{"compound": "K2LiNbSe4", "space_group": "Fddd", "method": "r2SCAN+rVV10 with independent particles and HSE06's gap, at 589 nm", "birefringence Δn at 589 nm for a photon energy below the direct gap": 0.156, "refractive index at 589 nm (for photon energies below the direct gap)": 2.45}
{"compound": "Ba3Ta2O7", "space_group": "I4/mmm", "method": "r2SCAN", "ΔHf [eV per atom]": -3.1}
{"compound": "Dy3GaO6", "space_group": "Cmc21", "system": "wavelength: 213, thickness: 1200, diameter: 40, bias: 3, gap: G0W0, bands: semilocal", "method": "a photodiode's simulation (drift-diffusion, with G0W0's gap and AMSET on r2SCAN's bands)", "remark": "for evenly absorbed light, since the calculation absorbs none", "bandwidth (BW) as a photodiode [GHz]": 2.53, "photocurrent density at saturation [A/cm²]": 1162.9}
{"compound": "LaScSi3", "space_group": "Cmcm", "method": "r2SCAN", "calculated band gap Eg [eV]": 0.0}
{"compound": "Sc5CN4", "space_group": "I4/m", "method": "r2SCAN", "electrical resistivity of a square nanowire 8 nm wide at 300 K (r2SCAN, with any SOC correction) [μΩ cm]": 17.4, "r2SCAN Drude scattering time τ of electrons at 300 K, including any SOC correction [fs]": 25.3, "Ziman resistivity ρe-ph at T = 77 K (r²SCAN plus SOC correction, if any) [μΩ cm]": 0.58, "r²SCAN intraband plasma frequency with spin-orbit coupling correction, if any [eV]": 3.36, "r2SCAN phonon-limited temperature coefficient of resistivity α at 300 K with any correction for spin-orbit coupling [% per K]": 0.514, "r2SCAN electrical resistivity anisotropy ratio (max/min, including any SOC correction)": 2.66}
{"compound": "HfTaN", "space_group": "P4/nmm", "system": "wavelength: 555, thickness: 200", "method": "PBEsol, for the best-conducting or the mean polarisation", "remark": "above a zero of ε1 at 2.74 eV that is too damped to count", "Epl of the lowest plasmon mode (best-conducting or average polarization) [eV]": 19.21}
{"compound": "CdI2-type HfS2", "method": "AMSET without the carriers' screening of phonons (r2SCAN's bands fitted to HSE06's, with spin-orbit coupling)", "POP share of the total hole scattering rate at 600 K (pure crystal) [%]": 92, "p-type power factor anisotropy at 600 K (AMSET, best-axis peak over worst-axis value at the same doping)": 2.6, "AMSET best-axis power factor S²σ at optimal hole doping at 600 K [μW/(cm K²)]": 9.2, "hole conductivity σp from AMSET (10¹⁹ holes/cm³, 600 K) [S/cm]": 13, "hole drift mobility μ computed using AMSET at a carrier density of 10¹⁹ cm⁻³ and 600 K [cm²/(V s)]": 8}
{"compound": "BeGaAlTe4", "space_group": "I-4", "method": "r2SCAN", "ΔHf [eV per atom]": -0.5}
{"compound": "CuNi3O6", "space_group": "Cmmm", "system": "(110) surface plane", "method": "r2SCAN", "surface energy γ [J/m²]": 1.2}
{"compound": "Mn8Ge", "space_group": "Fmmm", "method": "r2SCAN", "bulk modulus B0 [GPa]": 81}
{"compound": "coesite (SiO2)", "method": "r2SCAN", "density ρ [g/cm^3]": 2.90, "energy above the convex hull of competing phases [meV/atom]": 14, "cohesive energy Ec [eV per atom]": 6.46, "measured": "density 2270 kg/m³ (α tridymite), cohesive energy 6.3685 eV per atom (coesite, 0 K)"}
{"compound": "Ta5Ga3", "space_group": "I4/mcm", "method": "r2SCAN", "density ρ [g/cm^3]": 13.90, "energy above the convex hull of competing phases [meV/atom]": 18, "cohesive energy Ec [eV per atom]": 6.36, "DOS at EF [per eV per atom]": 0.52}
{"compound": "FeAl6", "space_group": "Cmcm", "method": "r2SCAN", "density ρ [g/cm^3]": 3.52, "energy above the convex hull of competing phases [meV/atom]": 6, "cohesive energy Ec [eV per atom]": 3.87, "DOS at EF [per eV per atom]": 0.33, "measured": "density 3.407 g/cm³ (X-ray)"}
{"compound": "Mg2IrSn", "space_group": "F-43m", "system": "(311) surface plane", "method": "r2SCAN", "surface energy γ [J/m²]": 0.4}
{"compound": "CsNaTe", "space_group": "P4/nmm", "method": "phonons at Γ and the response to a field (r2SCAN+rVV10)", "DC dielectric constant specified in the AMSET settings": 7.5, "effective polar optical phonon energy [meV]": 14}
{"compound": "cubic double perovskite Sr2CrTaO6", "method": "r2SCAN+U", "density ρ [g/cm^3]": 6.80, "energy above the convex hull of competing phases [meV/atom]": -61}
{"compound": "Cd3BeS4", "space_group": "Pmn21", "system": "(100) surface", "method": "r2SCAN", "surface energy γ [J/m²]": 0.4}
{"compound": "Gd3BiO3", "space_group": "C2/m", "method": "HSE06", "calculated band gap Eg [eV]": 0.8}
{"compound": "CuInTe2", "space_group": "I-42d", "method": "r2SCAN", "volume [Å^3/atom]": 30, "measured": "volume 29.33 Å³/atom (diffraction)"}
{"compound": "Nb2SbS10", "space_group": "P21212", "method": "r2SCAN+D4", "net magnetization [μB/atom]": 0.0}
{"compound": "La3CuGeSe7", "space_group": "P63", "method": "strained cells' levels (r2SCAN, without spin-orbit coupling)", "electron DP constant [eV]": 1.3}
{"compound": "TaAu3", "space_group": "P4/nmm", "method": "r2SCAN", "net magnetization [μB/atom]": 0.0}
{"compound": "Ag2BeSiTe4", "space_group": "I-4", "method": "strained cells' stresses (r2SCAN)", "AMSET input longitudinal modulus [GPa]": 77}
{"compound": "CaMgSi", "space_group": "Pnma", "method": "r2SCAN", "ΔHf [eV per atom]": -0.5}